Simulation summary

Within r²SCAN, InAl2Ga2Sb5 in Cc, no. 9 is found to have a mean electron mass of 0.05 electron masses.
Al5As4Sb in I-4, no. 82 was studied in HSE06 (remark: doubtful), where its mean electron mass equals 0.31 electron masses.
C4H9NO4Se in Pc, no. 7 (at a pressure of 4.5 GPa) was studied in LDA, where its mean electron mass equals 2.51 electron masses.
Bi2O2Se in I4/mmm (+2.25% shear strain between [001] and [100]) was studied in r²SCAN, where its mean electron mass equals 0.19 electron masses. Measurements on unstrained Bi2O2Se (I4/mmm) find an electron mass of 0.13 m_e (in the basal plane, Shubnikov-de Haas oscillations).
Si3Ge5O16 in P1, no. 1 (at a pressure of 1.5 GPa) was studied in PBEsol+D3, where its mean electron mass equals 0.44 electron masses.
C2H8FN4O4P in Cc (-1.5% uniaxial strain along [001]) was studied in PBEsol+D3, where its mean electron mass equals 3.59 electron masses.
Within vdW-DF2, C7H3F2As in P21/m, no. 11 is found to have a mean electron mass of 3.27 electron masses.
CsPbInBr5Cl in P1, no. 1 was studied in GGA-PBEsol (remark: doubtful), where its mean electron mass equals 0.97 electron masses.
Within GGA-PBEsol, BaMgF4 in Cmcm (+2% uniaxial strain along [010]) is found to have a mean electron mass of 0.50 electron masses.
Within TASK, BeMnSe2 in I-42d, no. 122 (remark: doubtful) is found to have a mean electron mass of 1.14 electron masses.
Mg4ZnS5 in R3m, no. 160 was studied in GGA-PBEsol, where its mean electron mass equals 0.23 electron masses.
Within LDA, Cs3RbBr4 in Im-3m is found to have a mean electron mass of 0.32 electron masses.
Mg2Zn2SSe2Te in Amm2 was studied in r²SCAN, where its mean electron mass equals 0.20 electron masses.
orthorhombic PbO (biaxial ε∥ = +1.2%, (100) plane) was studied in r²SCAN+rVV10, where its mean electron mass equals 0.34 electron masses.
Within rVV10, C8H10N14O4 in P-1, no. 2 (remark: doubtful) is found to have a mean electron mass of 5.02 electron masses.
Sr3MgFe2O9 in P-3m1, no. 164 ((0001) in-plane biaxial strain of -4.5%, no out-of-plane cell relaxation) was studied in r²SCAN, where its mean electron mass equals 0.63 electron masses.
Within r²SCAN+D3(BJ), SiCl3 in R-3, no. 148 (biaxial ε∥ = -0.8%, (0001) plane) is found to have a mean electron mass of 1.41 electron masses.
Within TASK, C8H12O4 in P-1 (at 6 GPa) is found to have a mean electron mass of 2.81 electron masses.
CuCN in P6mm (+2.4% biaxial strain in the (11-20) plane, other dimensions held) was studied in SCAN+rVV10 (remark: doubtful), where its mean electron mass equals 0.33 electron masses.
TiGe2O6 in P-31m, no. 162 was studied in GGA-PBEsol, where its mean electron mass equals 1.16 electron masses.
W4Se5O3 in Cm, no. 8 was studied in rev-vdW-DF2 (remark: doubtful), where its mean electron mass equals 0.52 electron masses.
InGaAl3Sb5 in Cm (-0.8% biaxial strain in the (001) plane) was studied in r²SCAN (remark: doubtful), where its mean electron mass equals 0.17 electron masses.
CsCl-type SrS (at a pressure of 3 GPa) was studied in HSE06, where its mean electron mass equals 0.35 electron masses.
Within GLLB-SC, SnBrCl in Cmmm is found to have a mean electron mass of 0.33 electron masses.